First-principles data

tetragonal SrCaZn2 (P4/mmm) by r2SCAN => mean atoms-in-molecules (AIM) basin volume for Sr 21.0 Å^3, mean atoms-in-molecules (AIM) basin volume for Ca 16.4 Å^3, mean atoms-in-molecules (AIM) basin volume for Zn 35.0 Å^3
orthorhombic YAu2Ge (Cmcm) by r2SCAN => ΔH_f -0.69 eV per atom
tetragonal CsBaNp2O7 (P4/mmm) by r2SCAN => calculated minimum direct band gap 0.57 eV, calculated fundamental gap including spin–orbit effects 0.13 eV
cubic Ca6TiO8 (Fm-3m) by r2SCAN => B/G 1.48, speed of longitudinal sound waves 8.13 km s⁻¹, transverse elastic wave velocity v_t 4.85 km s⁻¹, average sound velocity 5.36 km s⁻¹, Debye temperature 664 K, amorphous limit of the lattice thermal conductivity 1.7 W/m-K
orthorhombic Zr3TiSb2 (Immm) by r2SCAN => Fermi-level density of states 0.35 per eV per atom
Ba2CaMnV2F14 (C2/c) by r²SCAN+U => mean atoms-in-molecules (AIM) basin volume for Ba 23.7 Å^3, mean atoms-in-molecules (AIM) basin volume for Ca 11.3 Å^3, mean atoms-in-molecules (AIM) basin volume for Mn 9.9 Å^3, mean atoms-in-molecules (AIM) basin volume for V 7.7 Å^3, mean atoms-in-molecules (AIM) basin volume for F 13.8 Å^3
rhombohedral ZnCN2 (R-3m) by HSE06 => calculated minimum direct band gap 4.76 eV, calculated fundamental gap including spin–orbit effects 3.43 eV [expt.: ZnCN2 (I-42d): band gap = 4.32 eV (indirect gap)]
Ti2TaCu (P4/mmm) by r2SCAN => C_abs/V of a small sphere in water (400–700 nm) 16 μm²/μm³, C_abs/V of a small sphere in water (700–1350 nm) 3.9 μm²/μm³
rhombohedral Nb3P6TeO24 (R3) by r2SCAN => Te 5p orbital occupancy per atom 1.5, centroid of the occupied Te 5p PDOS (E_VBM = 0) -9.07 eV, O 2p orbital occupancy per atom 4.9, centroid of the occupied O 2p PDOS (E_VBM = 0) -6.17 eV
orthorhombic AgVO3 (Cmcm) by r2SCAN => energy spacing of the two uppermost valence bands 0.20 eV
trigonal Hf3CPN (P-3m1) by r2SCAN => N 2p orbital occupancy per atom 4.1, occupied N 2p band centre relative to E_F -5.68 eV
tetragonal Hf2AuSb3 (P-4m2) by r2SCAN => real part of the dielectric function at 633 nm -2.2, imaginary part of the dielectric function at 633 nm 19
NaHfO(PO4) (C2/c) by r2SCAN => mean atoms-in-molecules (AIM) basin volume for Na 8.8 Å^3, mean atoms-in-molecules (AIM) basin volume for Hf 10.0 Å^3, mean atoms-in-molecules (AIM) basin volume for P 2.8 Å^3, mean atoms-in-molecules (AIM) basin volume for O 15.9 Å^3
rhombohedral ZnIn2Bi (R3m) by r²SCAN+rVV10 => ΔH_f 0.07 eV per atom
tetragonal HfPt4Cu3 (I4/mmm) by r2SCAN => reflectivity at 450 nm 60 %, reflectivity at 550 nm 53 %, reflectivity at 633 nm 53 %, reflectivity at 650 nm 52 %
rhombohedral Ca3Pt8In (R3m) by r2SCAN => interband imaginary permittivity ε″ at 0.5 eV 68, interband imaginary permittivity ε″ at 0.75 eV 48, interband imaginary permittivity ε″ at 1 eV 48, interband imaginary permittivity ε″ at 1.25 eV 31, interband imaginary permittivity ε″ at 1.5 eV 26, interband imaginary permittivity ε″ at 2 eV 20
monoclinic Ca2Pd2In3 (C2/m) by r2SCAN => C_abs/V of a small sphere in water (400–700 nm) 25 μm²/μm³, C_abs/V of a small sphere in water (700–1350 nm) 5.5 μm²/μm³
BiHfSnO6 (P42nm) by r2SCAN => CIELAB lightness 50, a* value -3, color parameter b* 9, chroma C* 10
VRuRhGe (I-4m2) by r2SCAN => logarithmic volume derivative of the magnetic moment 3.74, bulk modulus 230 GPa
hexagonal KLuTe2 (P6_3/mmc) by r²SCAN with spin–orbit coupling => electronic band gap at the r2SCAN+SOC level 1.36 eV
C16H16N2O2 (P-1) by r²SCAN+rVV10 => N 2p orbital occupancy per atom 3.5, centroid of the occupied N 2p PDOS (E_VBM = 0) -6.09 eV
monoclinic KCoRhCl6 (C2) by r²SCAN+U+rVV10 shifted to the HSE06 gap => n (E ∥ c, λ = 589 nm) 1.88, real part of the refractive index for E ∥ a at 589 nm 1.95, index of refraction for b-polarized light (589 nm) 1.95
monoclinic ZnSeO3·H2O (P2_1/c) by r²SCAN+rVV10 => bulk modulus K 35 GPa
trigonal LiTlCuF6 (P-31c) by r2SCAN => magnitude of the spin contribution to the copper magnetic moment in the presence of SOC 0.78 Bohr magnetons
Rb5AgAs2 (P63/mmc) by r²SCAN+rVV10 => Bader partial charge averaged over Rb sites 0.70 e, Bader partial charge averaged over Ag sites -0.43 e, Bader partial charge averaged over As sites -1.53 e
orthorhombic Cs2CrCl4 (Cmce) by r²SCAN+U+rVV10 shifted to the HSE06 gap => real part of the refractive index for E ∥ a at 589 nm 1.70, index of refraction for b-polarized light (589 nm) 1.86, n (E ∥ c, λ = 589 nm) 1.86
fresnoite (Ba2TiSi2O8) by r2SCAN => bulk modulus K 90 GPa [expt.: bulk modulus = 56.9 GPa (fresnoite, 298 K, adiabatic, constant electric field)]
Ni2PdCu3 (R-3m) by r2SCAN => mean atoms-in-molecules (AIM) basin volume for Ni 11.3 Å^3, mean atoms-in-molecules (AIM) basin volume for Pd 15.1 Å^3, mean atoms-in-molecules (AIM) basin volume for Cu 11.0 Å^3
Zr2FePdSb2 (I-42d) by r2SCAN => energy spacing of the two uppermost valence bands 0.00 eV
CaMg2In (F-43m) by r2SCAN => PDOS(E_F) of calcium 3d orbitals per eV per atom of Ca 0.37, PDOS(E_F) of indium 5s orbitals per eV per atom of In 0.013, PDOS(E_F) of indium 5p orbitals per eV per atom of In 0.30
triclinic C8H23AgN2O5 (P-1) by r²SCAN+rVV10 => energy spacing of the two uppermost valence bands 0.00 eV
monoclinic NaYb(SO4)F (C2/c) by r2SCAN => shortest S–O distance 1.49 Å, shortest Na–F distance 2.14 Å, shortest Yb–F distance 2.22 Å